Simulation summary

r2SCAN meta-GGA run on PbCa₃Ge₂O₈ (space group C2) finished: hole mass (harmonic mean over directions) = 1.331 m_e, shear modulus (Hill average) = 34.93 GPa, Young's modulus (Hill average) = 93.31 GPa, highest zone-centre vibration of the computed cell = 762.2 cm⁻¹, Poisson's ratio (Hill average) = 0.336, longitudinal speed of sound in a polycrystal = 5.360 km/s
HISS run on La₃SbO₇ (space group Cmcm), neutral H interstitial defect, 44-atom cell finished: computed widest gap near the Fermi level = 3.056 eV, computed gap between filled and empty levels = 1.685 eV, net spin moment of the cell = 1 μB, largest spin moment on one atom = 0.183 μB
HSE06 hybrid DFT run on AuNaS₂O₈ (space group P2₁/c), neutral S on the Au site, 48-atom cell finished: mean outward shift of the defect site's first shell of neighbours = 0.001 Å, largest shift of a host atom = 0.440 Å
TASK run on Ba3V2O8 (space group R-3m) finished: computed widest gap near the Fermi level = 4.735 eV, computed gap between filled and empty levels = 4.735 eV [experiment: optical gap = 3.57 eV (powder, diffuse reflectance edge)]
PET-OMat-S (machine-learned potential) run on LaCaBa (space group P4/nmm) finished: elastic constant C44 = 11.78 GPa, Poisson's ratio (Hill average) = 0.272, longitudinal speed of sound in a polycrystal = 2.617 km/s, transverse speed of sound in a polycrystal = 1.463 km/s, elastic Debye temperature = 134.7 K
SevenNet-0 (machine-learned potential) run on Nb5VNi2 (space group P-4m2) finished: volume = 16.0 Å³ per atom
HISS run on GaPd₂Y₂ (space group P4/mbm), (100) facet, 11.2 Å film (remark: doubtful: it includes the strain energy of another functional's geometry) finished: surface energy = 1.36 J/m²
SCAN+rVV10 run on ZnNiHfMg (space group F-43m), (110) facet, 11.1 Å film (remark: doubtful: it includes the strain energy of another functional's geometry) finished: surface energy = 1.79 J/m²
r²SCAN+SOC run on BaCa3Al8 (space group P3m1), neutral Ca-on-Al antisite (site 2 of 4), 36-atom cell finished: density of states within about 0.4 eV of the Fermi level = 0.459 states/eV per atom
HSE06 hybrid DFT run on Cu₈Sb (space group I4/mmm), (110) facet, 11.0 Å film finished: computed band gap = 0.00 eV
GGA-PBEsol run on defect chalcopyrite cadmium thioaluminate finished: computed widest gap near the Fermi level = 2.841 eV, computed gap between filled and empty levels = 2.841 eV [experiment: band gap = 3.82 eV (single crystal, 295 K, transmittance and reflectance)]
GGA-PBEsol run on Ag₅ZrMg₄ (space group P4/mmm), (110) facet, 4.5 Å film finished: density of states within about 0.2 eV of the Fermi level = 0.764 states/eV per atom
r²SCAN+rVV10 run on In₃La₉O₂ (space group P-3m1), neutral La-site vacancy (13-fold site), 28-atom cell, from the pure elements finished: formation energy = 1.39 eV
MACE-MPA-0 (machine-learned potential) run on arsenic dioxide, substitutional Se impurity at the O site (site 1 of 3) in a sheet, 1 in 16 finished: substitution energy = 2.74 eV
GGA-PBEsol run on SnNi₆Hf (space group P4/mmm), neutral Sn on the Hf site, 32-atom cell, from the pure elements finished: formation energy = 1.35 eV
BLYP run on HgCd₄S₃Te₂ (space group Cm), (010) facet, 8.6 Å film finished: computed smallest direct gap = 1.521 eV
HSE12s run on RhPd3 (space group I4/mmm) finished: computed band gap = 0.00 eV
SevenNet-0 (machine-learned potential) run on CaZnSn (space group F-43m), neutral Ca-on-Sn antisite, 24-atom cell, from the pure elements finished: formation energy = 1.64 eV
r2SCAN meta-GGA run on In2Ga2BAs5 (space group Cm), (010) surface, 4.0 Å film finished: ionization potential = 5.44 eV
PET-OMAD-S (machine-learned potential) run on wurtzite indium bismuthide, substitutional Sn impurity at the Bi site, 1 in 18 finished: substitution energy = 0.28 eV
r2SCAN meta-GGA run on SiS (space group Cmc21), sheet, 2 layers finished: computed band gap = 0.35 eV
r²SCAN+rVV10 run on IrGe₄ (space group P3₁21), substitutional Fe impurity at the Ir site, 1 in 6 finished: density of states within about 0.4 eV of the Fermi level = 0.235 states/eV per atom
GGA-PBEsol run on rock-salt tantalum monocarbide finished: volume = 11.0 Å³ per atom [experiment: volume = 11.04 Å³/atom (diffraction)]
r²SCAN-L run on Co₂CrW (space group P4/mmm) finished: density of states within about 0.4 eV of the Fermi level = 0.903 states/eV per atom
HSE12s run on RuMoVTa (space group P4mm), substitutional Re impurity at the Mo site, 1 in 8 finished: density of states within about 0.4 eV of the Fermi level = 0.342 states/eV per atom
r2SCAN meta-GGA run on Sn₅Mo (space group I4/mcm), (100) facet, 10.7 Å film finished: work function = 4.47 eV
HSE06+D3(BJ) run on ordered CdS₀.₂Te₀.₈ (space group Cm), substitutional Tl impurity at the Cd site (site 1 of 5), 1 in 15 finished: computed gap between filled and empty levels = 0.000 eV
GGA-PBEsol run on V2GeO6 (space group C2/m), (100) surface, 13.8 Å film finished: work function = 5.83 eV
AM05 run on TaRuRhGa (space group I-4m2), (100) surface, 8.2 Å film finished: density of states within about 0.2 eV of the Fermi level = 0.724 states/eV per atom
MACE-MPA-0 (machine-learned potential) run on GaCr₈Ta₃ (space group P3m1), neutral Cr-site vacancy (site 1 of 4), 36-atom cell, from the pure elements finished: formation energy = 2.83 eV
PBEsol+SOC run on B2 CuPd (space group Pm-3m), substitutional Pt impurity at the Cu site, 12.5% Pt finished: density of states within about 0.4 eV of the Fermi level = 0.820 states/eV per atom
r2SCAN meta-GGA run on Ba2CuZn3Sn4 (space group P-4m2), neutral He interstitial, 30-atom cell, from the pure elements finished: formation energy = 1.30 eV